Computed values

Q: What does LAK give for FeNi in Pm-3m, cubic (pressurized to 2.5 GPa)?
A: The density of states N(E) averaged over approximately E<sub>F</sub> ± 0.2 eV is 1.414 states/eV per atom, the near-E<sub>F</sub> spin polarization is -79.72 % and the maximum atom-resolved spin moment is 3.222 μ_B.
Experimentally, FeNi (alloy, Fm-3m) at ambient pressure has an ordered moment of 2.6 μB (for Fe, neutron diffuse scattering).

Q: What does GGA-PBEsol give for TiHfSr<sub>2</sub>O<sub>6</sub> in P4/mmm, tetragonal (pressurized to 3 GPa)?
A: The V/N is 13 Å³/atom.

Task: estimate the r²SCAN result for wurtzite ZnS in P63mc (started as wurtzite) (remark: doubtful: it includes the strain energy of another functional's geometry).
Answer: ΔE relative to P63mc 1.66 meV atom⁻¹

Q: What does PET-OMat-S (machine-learned potential) give for Co2AgCu in P2/m?
A: The bulk modulus K is 146 GPa.